Experimentally, unstrained PtSi (B31, Pnma) has a band gap of 0 eV (a metal, no gap).
Q: What does hybrid DFT (HSE06) give for orthorhombic PtSi (under uniaxial strain of -1% in the [001] direction)?
A: The calculated band gap is 0.00 eV.

Task: estimate the vdW-DF3-opt1 result for LaNiGe [P4/nmm].
Answer: calculated band gap 0.00 eV

Task: estimate the hybrid DFT (HSE06) result for Sc$_2$MnAuC [P4/mmm] (under an applied pressure of 4 GPa) (remark: not the ground state).
Answer: calculated band gap 0.00 eV

Q: What does hybrid DFT (HSE06) give for ordered Hg$_{0.5}$Zn$_{0.5}$S [Pna2$_1$] (+1% equibiaxial strain in (001))?
A: The calculated band gap is 1.70 eV.

Q: What does hybrid DFT (HSE06) give for BiBr$_3$ [C2/m] (+0.5% equibiaxial strain in (001))?
A: The calculated band gap is 3.48 eV.

Task: estimate the DFT (r2SCAN) result for AlIn$_3$Ge$_2$S$_2$ [C2].
Answer: calculated band gap 0.78 eV

Task: estimate the hybrid DFT (HSE06) result for VMoSe$_2$Te$_2$ [P$\bar{6}$m2] (remark: doubtful).
Answer: calculated band gap 0.45 eV

As measured, unstrained CaF2 (Fm-3m) has a band gap of 12.0 eV (approximate value).
Task: estimate the DFT (r2SCAN) result for CaF$_2$ [Fm$\bar{3}$m] (under uniaxial strain of +2% in the [110] direction).
Answer: calculated band gap 7.95 eV

Task: estimate the DFT-LDA result for TlCdRhI6 [P312].
Answer: calculated band gap 1.02 eV

Task: estimate the hybrid DFT (HSE06) result for CaRhMnSi2 [I-4m2].
Answer: calculated band gap 0.00 eV

Task: estimate the OFR2 result for NbV$_3$O$_{10}$ [Pm].
Answer: calculated band gap 1.53 eV

Task: estimate the hybrid DFT (HSE06) result for B$_7$N$_4$P$_3$ [I$\bar{4}$m2] (under an applied pressure of 4.5 GPa).
Answer: calculated band gap 1.57 eV

Q: What does r2SCAN-L give for Cs$_2$Zn$_2$AsP [C2/m]?
A: The calculated band gap is 0.72 eV.

Q: What does BLYP give for SrCu$_4$Ag [F$\bar{4}$3m] (keeping the SrPd$_4$Ag lattice)?
A: The calculated band gap is 0.00 eV.

Task: estimate the PBEsol+DMFT result for TiSi$_2$C$_3$ [P3m1].
Answer: calculated band gap 1.27 eV

Task: estimate the WC result for ordered In$_{0.25}$Al$_{0.75}$Sb [Amm2].
Answer: calculated band gap 0.78 eV

Task: estimate the GW (G0W0@HSE06) result for ordered LiTe$_{0.5}$S$_{0.5}$ [Cm].
Answer: calculated band gap 2.17 eV

Task: estimate the WC result for Cs2AuBr [R3m].
Answer: calculated band gap 2.89 eV

Task: estimate the rev-vdW-DF2 result for In$_3$B$_4$P$_4$As$_3$ [R3m].
Answer: calculated band gap 0.00 eV

In the lab, unstrained ZnO (zinc blende, F-43m) shows a band gap of 3.27 eV.
Task: estimate the r2SCAN0 result for ZnO [F$\bar{4}$3m] (+0.8% equibiaxial strain in (110)).
Answer: calculated band gap 3.33 eV

Q: What does DFT (PBEsol) give for RbAuTeSe$_2$ [C2/c]?
A: The calculated band gap is 0.56 eV.

Measurements on BaTiS3 (hexagonal room-temperature phase, P63cm) find a band gap of 0.3 eV (300 K, scanning tunnelling spectroscopy).
Task: estimate the r2SCAN+SOC result for BaTiS$_3$ [C2/m].
Answer: calculated band gap 0.00 eV

In experiments on BeO (P63mc), the band gap is 10.6 eV.
Task: estimate the hybrid DFT (HSE06) result for wurtzite BeO [P63mc].
Answer: calculated band gap 9.59 eV

Task: estimate the DFT (PBEsol) result for Ru2AlSi [Fm-3m] (+1% uniaxial strain along [110]).
Answer: calculated band gap 0.00 eV

Q: What does DFT (r2SCAN) give for CaCdAl$_8$O$_{14}$ [C2] (under uniaxial strain of -0.75% in the [010] direction)?
A: The calculated band gap is 4.12 eV.

Q: What does DD-r2SCANH give for YSi$_2$TaO$_8$ [I$\bar{4}$m2]?
A: The calculated band gap is 6.20 eV.

Q: What does vdW-DF-cx give for ordered Hg$_{0.8}$Zn$_{0.2}$S [I$\bar{4}$m2] (under uniaxial strain of +1% in the [100] direction) (remark: doubtful: the gap is so narrow that the bands may be crossed or inverted)?
A: The calculated band gap is 0.06 eV.

Task: estimate the sX-LDA result for scheelite SrWO$_4$.
Answer: calculated band gap 5.88 eV

Experimentally, PbSe (cubic, Fm-3m) has a band gap of 0.28 eV.
Q: What does hybrid DFT (HSE06) give for PbSe [R$\bar{3}$m]?
A: The calculated band gap is 0.28 eV.

Task: estimate the DFT-LDA result for AgAu$_2$TeSe$_3$Br [Cm].
Answer: calculated band gap 0.18 eV

Q: What does DFT-LDA give for cristobalite-type BAsO$_4$ (-1.2% equibiaxial strain in (110))?
A: The calculated band gap is 4.38 eV.

Q: What does hybrid DFT (HSE06) give for Ba$_3$HfZrTiO$_9$ [P3m1] (+1% equibiaxial strain in (0001))?
A: The calculated band gap is 4.05 eV.